Calculated properties

compound & space group & system & functional & remark & result & experimental value \\
\hline
PtS & P4₂/m, tetragonal & +0.75% shear deformation between [100] and [001] & DFT-PBEsol & - & energy relative to the unstrained cell 0.129 meV/atom; shear stress 0.330 GPa & - \\
La₈Sb₂Te₄SeS & C2/m, monoclinic & - & DFT-PBEsol & - & energy of formation -1.6 eV per atom & - \\
HfZrTiRuN4 & P2/m & - & DFT-PBEsol & - & calculated band gap 0.0 eV & - \\
Li3SbSSe3 & R3m & - & DFT-PBEsol & - & calculated smallest direct gap 1.850 eV & - \\
MnCd₃S₃Se & Amm2, orthorhombic & +2% biaxial strain in (001), no Poisson relaxation & DFT-PBEsol & - & largest spin moment on one atom 4.291 μB; magnetocrystalline anisotropy (positive for an easy axis) -0.001 meV/atom; magnetocrystalline anisotropy per volume (positive for an easy axis) -0.009 MJ/m³; orbital moment of the most magnetic element 0.003 μB; energy relative to the unstrained cell 7.129 meV/atom; mean in-plane stress, positive in tension 2.299 GPa & - \\
Sc₂N₃ & P3̄m1, trigonal & - & DFT-r2SCAN & - & lowest optical phonon at the zone centre (negative if imaginary) -133.6 cm⁻¹ & - \\
Al₄Co₂NbTa & P4̄m2, tetragonal & - & DFT-PBEsol & - & density of states within about 0.2 eV of the Fermi level 0.566 states/eV per atom; shear modulus (Hill average) 58.73 GPa; Young's modulus (Hill average) 154.0 GPa; elastic constant C11 187.5 GPa; elastic constant C12 134.9 GPa; elastic constant C13 100.3 GPa & - \\
CaSc2Pt3 & P4/mmm & +3% uniaxial strain along [001] & DFT-r2SCAN & - & mean transverse strain -1.041 % & - \\
rutile TiO2 & P42/mnm & - & vdW-DF-C09 & - & calculated band gap 1.8 eV & band gap = 3.0 eV (rutile) \\
Mn₄C₃O & R3̄m, rhombohedral & - & PBEsol+DMFT & - & largest lasting moment of a d shell in the paramagnet 2.904 μB; largest instantaneous moment of a d shell 3.231 μB & - \\
CsO2Cl & Cmcm & -1.5% biaxial strain in the (100) plane & mTASK & - & hole mass (harmonic mean over directions) 2.910 m_e & - \\
GaPt₆Ta & P4/mmm, tetragonal & - & MACE-MPA-0 (machine-learned potential) & - & volume 16 Å³ per atom & - \\
Cd₄Hg₂S₃Se₃ & P3m1, trigonal & +1.6% biaxial strain in (0001), no Poisson relaxation & Stillinger-Weber (force field) & - & energy relative to the unstrained cell 5.802 meV/atom; mean in-plane stress, positive in tension 2.149 GPa & - \\
HgPbSe₂ & R3̄m, rhombohedral & - & DFT-PBEsol & - & volume 25 Å³ per atom & - \\
ZnCuRhHf & I4̄m2, tetragonal & keeping the HfRhPtZn lattice & DFT-PBEsol & - & density of states within about 0.2 eV of the Fermi level 0.654 states/eV per atom; mean Fermi velocity 2.844 10⁵ m/s & - \\
Rb2CuBrCl2I & Amm2 & - & PET-OMat-S (machine-learned potential) & not the ground state & lowest optical phonon at the zone centre (negative if imaginary) 33.32 cm⁻¹ & - \\
C₃H₅N₉ & P1̄, triclinic & - & DFT (LDA) & - & calculated smallest direct gap 3.308 eV & - \\
PdMn & P4/mmm, tetragonal & (001)-plane biaxial strain: +3% & DFT-r2SCAN & not the ground state; doubtful: it relaxed to a cell whose proportions differ from the given one's by over 8% & net moment 2.3 μB per atom & - \\
Xe & Im-3m & - & HSEsol & - & calculated band gap 7.3 eV & Xe (Fm-3m): band gap = 9.28 eV (experimental value quoted from Haensel et al.) \\
AgCo & R3̄m, rhombohedral & (0001)-plane biaxial strain: +1.6% & r2SCAN-L & - & density of states within about 0.2 eV of the Fermi level 0.682 states/eV per atom; mean Fermi velocity 4.544 10⁵ m/s; spin polarisation near the Fermi level -59.21 %; largest spin moment on one atom 1.844 μB & - \\
Au₄Zr & I4/m, tetragonal & - & EAM (force field) & - & bulk modulus 134 GPa & - \\
wurtzite-derived Mg₂PN₃ & - & +1.2% uniaxial deformation along [010] & DFT-HSE06 & - & lattice constant a 9.678 Å; lattice constant b 5.709 Å; lattice constant c 4.667 Å; density 3.132 g/cm³; mean distance to the nearest neighbour 1.776 Å; shortest distance from P to its first shell of neighbours 1.613 Å & Mg2PN3 (Cmc21): a = 9.759, b = 5.635, c = 4.743 Å (diffraction, on the paper's own axes) \\
SnAg₂Cl₆ & R3̄, rhombohedral & - & rev-vdW-DF2 & doubtful & hole mass (harmonic mean over directions) 2.020 m_e & - \\
Al₃Ru₄W & I4/mmm, tetragonal & - & DFT-PBEsol & - & density of states within about 0.2 eV of the Fermi level 0.342 states/eV per atom; shear modulus (Hill average) 130.7 GPa; Young's modulus (Hill average) 334.1 GPa; elastic constant C11 431.8 GPa; elastic constant C12 161.0 GPa; elastic constant C13 163.3 GPa & - \\
Al₅N₃PAs & C222, orthorhombic & - & AM05 & - & density of states within about 0.4 eV of the Fermi level 0.056 states/eV per atom & - \\
Cd₂SrF₆ & C2/m, monoclinic & - & DFT-PBEsol & - & volume 17 Å³ per atom & - \\
SnGeSi6 & I-4 & +2.4% biaxial strain in the (100) plane & DFT-HSE06 & - & calculated band gap 0.7 eV & - \\
BiCdZnNaKSb & P3m1, trigonal & - & WC & - & density of states within about 0.2 eV of the Fermi level 0.083 states/eV per atom & - \\
In₂AgCuS₃Te & Cm, monoclinic & - & DFT-r2SCAN & doubtful: the gap is so narrow that the bands may be inverted & hole mass (harmonic mean over directions) 0.170 m_e & - \\
CsCl-type CoSi & Pm-3m & - & vdW-DF-cx & - & density of states within about 0.2 eV of the Fermi level 0.922 states/eV per atom; mean Fermi velocity 2.474 10⁵ m/s; spin polarisation near the Fermi level -50.53 %; largest spin moment on one atom 0.433 μB & - \\
CoZnKH₆ & P312, trigonal & - & DFT-r2SCAN & - & hole mass (harmonic mean over directions) 1.946 m_e & - \\
NpCl₃ & P6₃/m, hexagonal & - & PET-OMat-S+D3(BJ) (machine-learned potential) & - & energy of formation -2.0 eV per atom & formation enthalpy = -904 kJ/mol, or -2.34 eV/atom (hexagonal, 298 K) \\